{"compound": "potassium zinc arsenide K4ZnAs2", "space_group": "R-3m", "method": "HSE06@PBE", "theoretical minimum direct band gap [eV]": 1.455}
{"compound": "demicheleite-(Br) (BiSBr)", "system": "-4.5% biaxial strain in the (100) plane", "method": "PBE+D3(BJ)", "low-frequency dielectric constant": 27.9}
{"compound": "CaNa2OF2", "space_group": "P4/mmm", "system": "-0.5% uniaxial strain along [001]", "method": "PET-MAD-S 1.6+D3(BJ) (machine-learned potential)", "total energy per atom referenced to zero strain [meV/atom]": 0.231, "uniaxial stress (tension positive) [GPa]": -0.903}
{"compound": "barium lead tin oxide BaPbSn2O6", "space_group": "P4/mmm", "method": "PBEsol", "formation energy [eV atom⁻¹]": -1.87}
{"compound": "barium tin hafnium oxide BaSnHf2O6", "space_group": "Pmm2", "system": "+0.8% biaxial strain in the (001) plane", "method": "r2SCAN", "volume [Å³/atom]": 14.4}
{"compound": "magnesium zinc oxide MgZnO2", "space_group": "P3m1", "system": "at 5 GPa", "method": "HSE06@PBE", "theoretical minimum direct band gap [eV]": 3.721, "measured": "MgZnO2 (alloy, P63mc): band gap 4.5 eV (film)"}
{"compound": "lanthanum nickel phosphide LaNi2P2", "space_group": "I4/mmm", "system": "+1% uniaxial strain along [110]", "method": "SCAN", "remark": "doubtful: it relaxed to a cell whose proportions differ from the given one's by over 8%", "D(E) averaged from about 0.2 eV below to about 0.2 eV above EF [states/eV per atom]": 0.551, "total energy per atom referenced to zero strain [meV/atom]": 0.743, "uniaxial stress (tension positive) [GPa]": 1.131}
{"compound": "Sn2SSe", "space_group": "Pmn21", "method": "rVV10", "me* [m₀]": 0.21}
{"compound": "orthorhombic ZnGeN2", "system": "+3% shear strain between [001] and [010]", "method": "PBE+D3(BJ)", "me* [m₀]": 0.17}
{"compound": "2H-WSe2", "space_group": "P63/mmc", "method": "LDA", "volume [Å³/atom]": 19.6, "measured": "volume 20.26 Å³/atom (diffraction)"}
{"compound": "Pd2BaPAs", "space_group": "P4/mmm", "system": "+3% biaxial strain in the (001) plane, other dimensions held", "method": "PBE", "remark": "doubtful", "D(E) averaged from about 0.2 eV below to about 0.2 eV above EF [states/eV per atom]": 0.316}
{"compound": "Zn2STe", "space_group": "P-4m2", "system": "-0.75% biaxial strain in the (110) plane", "method": "PBE0@PBE", "theoretical minimum direct band gap [eV]": 2.465}